RuRh (space group P4/nmm); MGGAC; DOS near E_F (about ±0.2 eV) 1.025 states/eV per atom; mean magnitude of the group velocity on the Fermi surface 5.742 10⁵ m/s
Zr5Li (space group P4/mmm); r2SCAN meta-GGA; volume per atom 22.5 Å³ per atom
Li2CrOBr5 (space group Cm); vdW-DF-cx (remark: doubtful: it includes the strain energy of another functional's geometry); E_form -1.35 eV/atom
GaAlAs2 (space group Cm); r2SCAN meta-GGA (remark: without LO-TO splitting); highest Γ-point phonon frequency 372 1/cm
Y2S2Se (space group Immm), +2.25% shear strain between [010] and [100]; HSE06 hybrid DFT; calculated VBM–CBM gap 2.77 eV
W2IrNi (space group Pmm2); HSE06 hybrid DFT; volume per atom 14.0 Å³ per atom
KLiTe (space group P-6m2); DFT (PBEsol); volume per atom 31.0 Å³ per atom; vs expt.: KLiTe (P4/nmm): volume = 30.12 Å³/atom (diffraction)
CrGaV2O8 (space group C2/m); TPSS; calculated VBM–CBM gap 1.58 eV
wolframite InTaO4 (space group P2/c); HSE06 hybrid DFT; a 4.837 Å; lattice constant b 5.798 Å; unit-cell edge length c 5.164 Å; ρ 8.253 g/cc; mean nearest-neighbor separation 1.960 Å; β (conventional cell) 91.36 °; vs expt.: a = 4.832 Å (powder XRD, on the paper's own axes)
Al7As2Sb5 (space group R3m); DFT (PBEsol); electron effective mass 0.10 m₀
SnSiO4 (space group Cmmm), +3% biaxial strain in the (010) plane, other dimensions held; DFT (PBEsol); strain energy E_s 37.13 meV per atom; average in-plane normal stress (+ tensile, − compressive) 18.81 GPa
SrLa2SnO6 (space group R-3), -4.5% uniaxial strain along [11-20]; r2SCAN meta-GGA; lowest zone-centre optic mode frequency (negative when imaginary) 80.57 1/cm; mean clamped-ion dielectric constant 4.040; n_∞ (orientational average) 2.010
Sr2PdPt (space group R3m); HSE06 hybrid DFT; E_form -0.65 eV/atom
HgCd3Se3Te (space group P3m1); PET-OMat-S (machine-learned potential) (remark: without LO-TO splitting); highest Γ-point phonon frequency 175 1/cm
K2PF5 (space group I4mm); DFT (PBEsol) (remark: without LO-TO splitting); highest Γ-point phonon frequency 705 1/cm
TaVGa (space group Imma), -0.5% biaxial strain in the (100) plane; MACE-MPA-0 (machine-learned potential) (remark: without LO-TO splitting); highest Γ-point phonon frequency 309 1/cm
Cu2GeSTeSe (space group P2_1), on the lattice of Cu2SnSTeSe; r2SCAN meta-GGA (remark: without LO-TO splitting); highest Γ-point phonon frequency 274 1/cm
Heusler ZrRu2Sn; DFT-LDA; volume per atom 15.9 Å³ per atom
Cs2SI2Cl2Br2 (space group Fmmm); DFT (PBEsol); E_form -1.04 eV/atom
LuAuGe (space group P6_3mc), +1% uniaxial strain along [1-100]; DFT (PBEsol) (remark: doubtful); λ 0.158; average distance an electron travels between collisions at 300 K 17.91 nm
LaNbO4 (space group I41/a); PET-OMat-S (machine-learned potential); volume per atom 14.5 Å³ per atom; vs expt.: LaNbO4 (C2/c): volume = 13.95 Å³/atom (diffraction)
Pt3Co (space group Pm-3m); EAM (force field); highest Γ-point phonon frequency of the simulation cell 209.8 1/cm
Zr2Ni2GaSb (space group I-42d); PET-OMat-S (machine-learned potential); volume per atom 18.2 Å³ per atom
MgHfZnGa (space group Pmmm), +1.5% biaxial strain in the (010) plane; mBEEF; DOS near E_F (about ±0.2 eV) 0.337 states/eV per atom; mean magnitude of the group velocity on the Fermi surface 6.394 10⁵ m/s; strain energy E_s 4.332 meV per atom; average in-plane normal stress (+ tensile, − compressive) 2.344 GPa